{"formula": "Na4SiGeO6", "sg": "Cm", "case": "2 + 2 superlattice", "xc": "HSE06@PBE", "calculated bandgap [eV]": 5.3}
{"formula": "vanadium(IV) oxide(R)", "xc": "DFT-PBEsol", "average volume per atom [Å^3/atom]": 10, "experiment": "volume = 9.77 Å³/atom (diffraction)"}
{"formula": "TiSeS", "sg": "No. 164", "case": "m/n superlattice, m = 2, n = 2", "xc": "rev-vdW-DF2", "remark": "doubtful", "density of states within about 0.4 eV of the Fermi energy [states/eV per atom]": 0.288}
{"formula": "dibismuth triselenide (Bi2Se3)", "case": "two-dimensional (2D) nanosheet", "xc": "PBE+D4", "CBM depth below vacuum [eV]": 5.0}